Task: estimate the AM05 result for CdCu4 (I4/m).
Answer: atomic volume 13.0 Å³/atom

Q: What does PET-MAD-S 1.6 (machine-learned potential) give for nickel selenide (P4_2/mmc)?
A: The atomic volume is 18.0 Å³/atom.
As measured, NiSe (P63/mmc) has a volume of 15.51 Å³/atom (diffraction).